Simulation summary

VNbTl₂O₆ (space group Imm2, No. 44) / DFT (r2SCAN) / net spin moment: 0.00 μB per atom
ordered Sn₀.₆Ge₀.₄O₂ (space group P2₁/c, No. 14) / DFT (r2SCAN) / volume per atom: 10.8 Å^3/atom
FeScB₄ (space group Cmmm, No. 65), nonmagnetic calculation / DFT (PBE) / B_0: 233 GPa
CoH (space group Fm-3m, No. 225) / DFT (PBE) / volume per atom: 6.3 Å^3/atom
NaAuSe (space group Cmcm) / r2SCAN+rVV10 / crystallographic density D_x: 6.92 g/cm³ / ΔE vs. competing phases: 27 meV atom⁻¹ / cohesive energy: 3.22 eV/atom
InYCs₂H₆ (space group Fm-3m, No. 225) / DFT (r2SCAN) / heat of formation: -0.19 eV/atom
Cu3Ge (space group Fm-3m) / DFT (r2SCAN) / crystallographic density D_x: 8.78 g/cm³ / ΔE vs. competing phases: 66 meV atom⁻¹ / cohesive energy: 3.82 eV/atom / total DOS at the Fermi energy: 0.22 per eV per atom
Mn2SiO4 (space group Pmn21) / DFT (r2SCAN) / heat of formation: -2.40 eV/atom [experimental value: Mn2SiO4 (Pnma): formation enthalpy -1730.5 kJ/mol, or -2.5622 eV/atom (298 K)]
OsHfSi (space group P2₁/m, No. 11) / DFT (r2SCAN) / net spin moment: 0.00 μB per atom
TaTcTe4 (space group Pmma) / r2SCAN+rVV10 / net spin moment: 0.00 μB per atom
KH4F5 (space group P422) / PBEsol, harmonic / softest optical mode frequency at q = 0 in GGA-PBEsol (negative if unstable): 44 cm^-1 / highest zone-centre vibrational frequency in PBEsol neglecting LO–TO splitting: 3351 cm^-1 / lowest cell-doubling zone-boundary phonon frequency from PBEsol (imaginary frequencies given as negative): 29 cm^-1 / most negative phonon frequency (PBEsol, 0 if no imaginary modes): 0 cm^-1 / highest phonon frequency calculated with PBEsol: 3354 cm^-1 / average phonon wavenumber in GGA-PBEsol: 738 cm^-1
SnCa (space group Cmcm, No. 63) / DFT (r2SCAN) / heat of formation: -0.75 eV/atom [experimental value: formation enthalpy -38 kcal/mol (298 K)]
Li₂BaO₄ (space group I-42d, No. 122) / DFT (r2SCAN) / volume per atom: 13.5 Å^3/atom
Mo₂EuNaO₈ (space group I-4m2, No. 119) / the free ion's multiplets / effective paramagnetic moment μ_eff of the isolated f-electron ion at 300 K: 3.1 μB
Pd₂YSi₂ (space group I4/mmm, No. 139) / DFT (r2SCAN) / crystallographic density D_x: 7.00 g/cm³ / ΔE vs. competing phases: -70 meV atom⁻¹ / cohesive energy: 5.31 eV/atom / total DOS at the Fermi energy: 0.42 per eV per atom
ZnBeS2 (space group P41212) / DFT (PBE) / crystallographic density D_x: 3.21 g/cm³ / ΔE vs. competing phases: 62 meV atom⁻¹ / cohesive energy: 3.62 eV/atom
W2NiBe2Si (space group Cmcm) / DFT (r2SCAN) / G: 177.9 GPa / Young's modulus E: 435 GPa
HeAlF3 (space group Pm-3m) / G0W0@r2SCAN, before the exciton / computed G0W0 band gap without excitonic effects: 14.83 eV
Zr₄UN₅ (space group I4/m, No. 87) / DFT (PBE) / net spin moment: 0.00 μB per atom
CaMgSi (space group Pnma) / DFT (r2SCAN) / volume per atom: 22.7 Å^3/atom [experimental value: volume 22.93 Å³/atom (296 K, diffraction)]
PbBrCl (space group Pnma, No. 62) / hybrid DFT (HSE06) / computed E_gap: 4.35 eV
OsNd₂NaO₆ (space group P2₁/c, No. 14) / DFT (r2SCAN) / crystallographic density D_x: 7.62 g/cm³ / ΔE vs. competing phases: -27 meV atom⁻¹
wurtzite HgTe (space group P63mc) / DFT (r2SCAN) / net spin moment: 0.00 μB per atom
KGe₂N₃ (space group C2/c, No. 15) / DFT (r2SCAN) / crystallographic density D_x: 4.55 g/cm³ / ΔE vs. competing phases: -110 meV atom⁻¹ / cohesive energy: 4.14 eV/atom
Nd₂SrSe₄ (space group I-42d, No. 122) / hybrid DFT (HSE06) (remark: 4f levels left out) / computed E_gap: 2.51 eV
IrLiK₂O₆ (space group Fm-3m, No. 225) / DFT (PBE) / heat of formation: -1.06 eV/atom
TcVRbO₅ (space group C2/c, No. 15) / r2SCAN+U / volume per atom: 14.3 Å^3/atom
GeB₂O₅ (space group C222₁, No. 20) / DFT (PBE) / heat of formation: -2.09 eV/atom
MnSr₂Li₂N₄ (space group C2/c, No. 15) / DFT (r2SCAN) / net spin moment: 0.11 μB per atom
YAgTe₂ (space group P3m1, No. 156) / r2SCAN+rVV10 / volume per atom: 31.3 Å^3/atom
PaTaO5 (space group Pma2) / DFT (r2SCAN) / electronic contribution to the dielectric constant: 4.73 / lowest optical phonon frequency at Γ: 63 cm^-1 / highest optical phonon frequency for q → 0 including the nonanalytic term: 919 cm^-1
Li₃BN₂ (space group P4₂/mnm, No. 136) / r2SCANh / computed minimum direct band gap: 5.28 eV / crystallographic density D_x: 1.79 g/cm³ / ΔE vs. competing phases: -198 meV atom⁻¹ [experimental value: Li3BN2 (α, tetragonal, P42212): density 1.747 g/cm³ (calculated from X-ray cell)]